Calculated properties

Na2CuCl3 in P-3m1, at 12 GPa
functional: HSE06+D3(BJ)
theoretical VBM–CBM gap: 4.6 eV

hexagonal ordered InGa0.5Al0.5O3 in P-6m2, no. 187
functional: HSE06@PBE
theoretical VBM–CBM gap: 3.2 eV

fluorite-type NiSi2, -2.4% axial strain in the [001] direction
functional: RPBE
average volume per atom: 14 Å³ per atom
experiment: unstrained NiSi2 (Fm-3m): volume = 13.17 Å³/atom (diffraction)

trigonal C2SiTa in P3m1, no. 156, (10-10) in-plane biaxial strain of -1%
functional: SevenNet-l3i5 (machine-learned potential)
strain energy per atom: 2.523 meV atom⁻¹
mean in-plane stress σ∥ (positive = tensile): -3.285 GPa

orthorhombic O8V3W in Cmmm, no. 65
functional: PET-OMat-S (machine-learned potential)
average volume per atom: 11 Å³ per atom

tetragonal Hf3N7WZr3 in I4mm, no. 107
functional: PET-OMAD-S (machine-learned potential)
VRH shear modulus G: 127.2 GPa
Young's modulus (Voigt–Reuss–Hill average): 328.2 GPa
second-order elastic constant C11: 429.1 GPa
second-order elastic constant C12: 242.4 GPa
second-order elastic constant C13: 112.2 GPa
second-order elastic constant C33: 554.4 GPa

hexagonal O2Si in P6222, no. 180, +1.5% axial strain in the [1-100] direction
functional: BKS (force field)
strain energy per atom: 1.306 meV atom⁻¹
tension-positive uniaxial stress: 2.053 GPa

B20 GeRu in P213, no. 198
functional: SCAN
average volume per atom: 14 Å³ per atom

monoclinic S4SnV in P2/m, no. 10
functional: HSEsol
theoretical VBM–CBM gap: 0.0 eV

trigonal ordered SnS0.5Se1.5 in P-3m1, no. 164, under 1.5 GPa
functional: r2SCAN+D3(BJ)
average volume per atom: 24 Å³ per atom

bulk Janus 3R-MoSSe
functional: PBE+D3(BJ)
calculated density: 6.253 g/cm^3
average nearest-neighbour interatomic distance: 2.444 Å
cell length a: 3.216 Å
c-axis lattice parameter: 18.41 Å
average of the 6 shortest interatomic distances from the Mo site: 2.464 Å

beta-Sn in I41/amd, no. 141, (001) in-plane biaxial strain of +1.5%
functional: GFN1-xTB (tight binding)
strain energy per atom: 8.345 meV atom⁻¹
mean in-plane stress σ∥ (positive = tensile): 3.577 GPa

GeSi2 in P-3m1
functional: DFT (PBEsol)
cell length a: 3.901 Å
c-axis lattice parameter: 9.558 Å
calculated density: 3.396 g/cm^3
average nearest-neighbour interatomic distance: 2.380 Å
d_min(Ge–first shell): 2.404 Å
maximum first-shell bond length around germanium: 2.416 Å

tetragonal BaO9Sn3Sr2 in P4/mmm, no. 123, +2.4% axial strain in the [110] direction
functional: DFT (PBEsol)
average volume per atom: 14 Å³ per atom

hexagonal CdO3Zn2 in P63mc, no. 186, +0.8% axial strain in the [0001] direction
functional: DFT (PBEsol)
remark: without LO-TO splitting
highest-frequency Γ mode without LO–TO splitting: 558 cm^-1

cubic BiLiSn in F-43m, no. 216
functional: DFT (PBEsol)
average volume per atom: 31 Å³ per atom

WMoSe4 in P-3m1, +1.5% biaxial strain in the (0001) plane
functional: PBE+D3(BJ)
average volume per atom: 20 Å³ per atom

zinc-blende AlAs in F-43m, no. 216
functional: LAK
theoretical VBM–CBM gap: 2.2 eV
experiment: band gap = 2.16 eV (approximate)

orthorhombic CN2TeZn6 in Pmn21, no. 31, +3.6% biaxial (100) strain at constant perpendicular cell length
functional: PET-MAD-S 1.6 (machine-learned potential)
strain energy per atom: 12.32 meV atom⁻¹
mean in-plane stress σ∥ (positive = tensile): 2.912 GPa

tetragonal Co6TaW in P4/mmm, no. 123
functional: DFT (PBE)
average volume per atom: 12 Å³ per atom

cubic MoTe2 in Pa-3, no. 205
functional: WC
total magnetic moment per atom: 0.7 μB per atom

HfSe3, two-dimensional (2D) nanosheet
functional: r2SCAN meta-GGA
ionisation energy: 5.6 eV

monoclinic OSc2SeTe in Cm, no. 8
functional: DFT (PBEsol)
remark: doubtful: the cells may differ in a second way, such as a distortion that only some of them made, so their differences needn't come from the stated change
average volume per atom: 20 Å³ per atom

orthorhombic CoF7Li2Sc in Imma, no. 74
functional: r2SCAN meta-GGA
maximum spin magnetic moment on a single atom: 2.730 μB

trigonal C5GeSi5Sn in P3m1, no. 156
functional: rev-vdW-DF2
average volume per atom: 13 Å³ per atom

monoclinic CoGeNi3Si3 in Pm, no. 6, (001) in-plane biaxial strain of +2.4%
functional: MACE-MPA-0 (machine-learned potential)
strain energy per atom: 10.22 meV atom⁻¹
mean in-plane stress σ∥ (positive = tensile): 5.281 GPa

monoclinic KMnS2 in C2/c, no. 15, +1.6% axial strain in the [100] direction
functional: DFT (PBE)
cell length a: 7.231 Å
unit-cell edge length b: 11.43 Å
c-axis lattice parameter: 5.240 Å
calculated density: 2.620 g/cm^3
average nearest-neighbour interatomic distance: 2.469 Å
d_min(K–first shell): 3.326 Å

rhombohedral NiRu in R-3m, no. 166, (0001) in-plane biaxial strain of +0.8%
functional: DFT-LDA
cell length a: 2.590 Å
c-axis lattice parameter: 12.27 Å
calculated density: 11.17 g/cm^3
average nearest-neighbour interatomic distance: 2.533 Å
d_min(Ni–first shell): 2.533 Å
maximum first-shell bond length around nickel: 2.590 Å

orthorhombic BiLiSe6Zr2 in Pmm2, no. 25, under 1 GPa
functional: DFT (PBEsol)
maximum first-shell bond length around bismuth: 2.886 Å
volume change: -2.221 %

hexagonal InP in P63/mmc, no. 194
functional: DFT-LDA
density of states N(E) averaged over approximately EF ± 0.2 eV: 0.360 states/eV per atom
mean Fermi velocity ⟨vF⟩: 7.062 10⁵ m/s
VRH shear modulus G: 29.87 GPa
Young's modulus (Voigt–Reuss–Hill average): 80.24 GPa
energy relative to zinc blende: 242.2 meV atom⁻¹
experiment: InP (F-43m): shear modulus = 34.3 GPa (isotropic average of measured elastic constants), Young's modulus = 89 GPa

FeCo2Ni3 in C2/m
functional: EAM (force field)
VRH shear modulus G: 67.43 GPa
Young's modulus (Voigt–Reuss–Hill average): 178.5 GPa

cubic GeZr in Fm-3m, no. 225
functional: SevenNet-0 (machine-learned potential)
ΔHf: -0.7 eV/atom